Formula; Symmetry; System; Functional; Remark; Result; measured
InGaAlP3; Cm; -; r²SCAN; -; hole effective mass (harmonic mean over directions) 0.290 m_e; -
antiferrodistortive SrTiO3; -; +1.5% shear strain between [110] and [001]; GGA-PBEsol; -; me* 0.59 m_e; unstrained SrTiO3 (I4/mcm): electron mass 1.5 m_e (single crystal, quantum oscillations)
Pt7NiGe3Si5; No. 6; -; MACE-MPA-0 (machine-learned potential); -; E_form -0.59 eV/atom; -
InGaAsSb; No. 6; -; PBE+D3; doubtful: it includes the strain energy of another functional's geometry; energy relative to the ordered Pmm2 structure 3.324 meV/atom; -
VIr3; No. 221; on the lattice of TaIr3; GGA-PBEsol; -; "DOS near EF (about ±0.2 eV) 0.609 states/eV per atom; average band velocity magnitude at EF 4.378 10⁵ m/s; isotropic shear modulus μ (Hill approximation) 188.3 GPa; VRH Young's modulus 451.1 GPa; single-crystal elastic constant C11 441.2 GPa; single-crystal elastic constant C12 152.8 GPa"; -
WSSe; P-6m2; -3% biaxial strain in the (0001) plane; SevenNet-0+D3(BJ) (machine-learned potential); -; volume per atom 18.0 Å³ per atom; -
Mg2In2O5; P63/mmc; -; MACE-MPA-0 (machine-learned potential); -; "single-crystal elastic constant C44 45.80 GPa; νH 0.346; polycrystalline longitudinal sound velocity 6.013 km s⁻¹; aggregate shear-wave velocity VS 2.914 km s⁻¹; ΘD (elastic) 410.4 K"; -
CoNi2Si6; No. 164; +0.75% biaxial strain in the (0001) plane; revPBE; -; "DOS near EF (about ±0.2 eV) 0.214 states/eV per atom; strain energy Es 1.583 meV/atom; mean biaxial stress (tension positive) 2.290 GPa"; -
TlNbO4; No. 65; -; MACE-MPA-0 (machine-learned potential); -; volume per atom 13.9 Å³ per atom; -
ScInN2; Cm; -; GGA-PBE; -; "density 5.103 g cm⁻³; mean nearest-neighbor separation 2.129 angstrom; lattice parameter a 12.64 angstrom; lattice parameter b 3.573 angstrom; unit-cell parameter c 6.158 angstrom; interaxial angle β in the conventional cell 118.5 degrees"; -
LiBr; No. 194; -3% biaxial strain in the (10-10) plane; PBE0; -; calculated smallest direct gap 6.919 eV; unstrained LiBr (Fm-3m): band gap 7.9 eV
HfZr2TiO8; No. 38; -; GGA-PBE; -; "lattice parameter a 3.569 angstrom; lattice parameter b 7.112 angstrom; unit-cell parameter c 10.55 angstrom; density 6.654 g cm⁻³; mean nearest-neighbor separation 2.008 angstrom"; -
NaScMn2O6; I-42m; -; r²SCAN; not the ground state; largest atomic spin magnetic moment 2.756 μ_B; -
CoSe; No. 194; -; GGA-PBEsol; -; "DOS near EF (about ±0.2 eV) 0.936 states/eV per atom; average band velocity magnitude at EF 3.534 10⁵ m/s"; -
Ga3As3N8; No. 6; -; PET-OMat-S (machine-learned potential); -; "isotropic shear modulus μ (Hill approximation) 57.94 GPa; VRH Young's modulus 143.1 GPa"; -
TaNbC2; P4/mmm; at 10 GPa; DFT-LDA; -; "DOS near EF (about ±0.2 eV) 0.330 states/eV per atom; average band velocity magnitude at EF 8.674 10⁵ m/s"; -